C2Si3Sn [P3m1], at p = 8 GPa
functional: optB88-vdW
theoretical band gap Eg: 0.00 eV

Ir3B2 [Imma]
functional: r2SCAN
remark: doubtful: it includes the strain energy of another functional's geometry
E_f: -0.23 eV atom⁻¹

In2O6PtSn [R3], lattice parameters set to NiIn2SnO6 values
functional: r2SCAN
average distance from each atom to its closest neighbor: 2.065 Å
mean Pt-site bond distance (CN = 6): 2.156 Å

CoSi4Zr4 [C2/m]
functional: HSE06
theoretical band gap Eg: 0.00 eV

AsGaHRb [P63mc]
functional: HSE06
elastic stiffness constant C33: 50.05 GPa
elastic stiffness constant C44: 22.00 GPa
νH: 0.221
longitudinal wave velocity of the polycrystalline aggregate: 4.026 km/s
polycrystalline transverse sound velocity: 2.409 km/s
θD^el: 278.2 K

Pd7Ta [Fm-3m]
functional: EAM (force field)
V/N: 15.2 Å3/atom

Ruddlesden–Popper O7Ru2Sr3 [I4/mmm]
functional: r2SCAN
density of states within about 0.4 eV of the Fermi energy: 0.260 states/eV per atom
degree of spin polarisation around EF: -80.85 %

CSi5Sn4 [R3m]
functional: PBEsol
density of states within about 0.2 eV of the Fermi energy: 0.098 states/eV per atom

Al4BN2P3 [I-4m2]
functional: PBEsol
optical reflectance for 589 nm light: 24.30 %
index of refraction at 589 nm: 2.879
optical constant k at λ = 589 nm: 0.407
index of refraction at 193 nm: 2.243
optical constant k at λ = 193 nm: 2.307

Si [Ia-3], +3% uniaxial strain along [110], other dimensions held
functional: TM
strain energy: 8.908 meV per atom
tension-positive uniaxial stress: 5.249 GPa

Al6As3GaSb4 [R3m]
functional: PET-OMAD-S (machine-learned potential)
V/N: 26.3 Å3/atom

Li3NbO4 [I-42m]
functional: r2SCAN-L
V/N: 11.2 Å3/atom
lab value: Li3NbO4 (C2/m): volume = 9.48 Å³/atom (300 K, diffraction)

NiRhScSn [I-4m2], lattice parameters set to ScRhPtSn values
functional: BEEF-vdW
⟨vF⟩: 1.989 10⁵ m/s
maximum local spin moment: 0.000 Bohr magnetons

orthorhombic C2Cr3, at p = 3 GPa
functional: OFR2
density of states within about 0.4 eV of the Fermi energy: 0.684 states/eV per atom

AgO6Sr2W [C2/m], +3.6% strain along [001], no Poisson relaxation
functional: AM05
density of states within about 0.2 eV of the Fermi energy: 0.357 states/eV per atom

As2Ga2NbTi [P4mm], lattice parameters set to TiNbSi2As2 values
functional: PBEsol
elastic stiffness constant C33: 259.3 GPa
elastic stiffness constant C44: 64.25 GPa
νH: 0.296
longitudinal wave velocity of the polycrystalline aggregate: 5.953 km/s
polycrystalline transverse sound velocity: 3.203 km/s
θD^el: 426.3 K

BNi4Si [P4/mmm]
functional: MACE-MPA-0 (machine-learned potential)
V/N: 11.1 Å3/atom

CoGeMnRh [F-43m]
functional: PBEsol
bulk modulus B0: 219 GPa

Ti2VMoTe8 [Pmm2]
functional: r2SCAN+rVV10
magnetization M: 0.06 Bohr magnetons per atom

2H-NbS2
functional: LDA (VWN)
remark: doubtful: it includes the strain energy of another functional's geometry
total-energy difference E − E_R3m: 4.36 meV per atom

AlC2Ti3 MAX phase, [1-100], [0001] shear strain component = +4.5%
functional: PBEsol
density of states within about 0.4 eV of the Fermi energy: 0.327 states/eV per atom
strain energy: 9.712 meV per atom
stress in shear: 5.514 GPa

Al3InN3Sb [Cm]
functional: PET-OMat-S (machine-learned potential)
G_VRH: 33.36 GPa
VRH-averaged elastic modulus E: 86.98 GPa
νH: 0.304
longitudinal wave velocity of the polycrystalline aggregate: 5.044 km/s
polycrystalline transverse sound velocity: 2.678 km/s
θD^el: 353.3 K

Al2Ga4PSb5 [P3m1], ε_[1-100] = +1.5%, uniaxial
functional: r2SCAN
average transverse strain: -0.308 %

Pt2Tl3 [P-3m1]
functional: HSE12s
elastic stiffness constant C33: 177.8 GPa
elastic stiffness constant C44: 27.01 GPa
νH: 0.401
longitudinal wave velocity of the polycrystalline aggregate: 2.757 km/s
polycrystalline transverse sound velocity: 1.120 km/s
θD^el: 134.7 K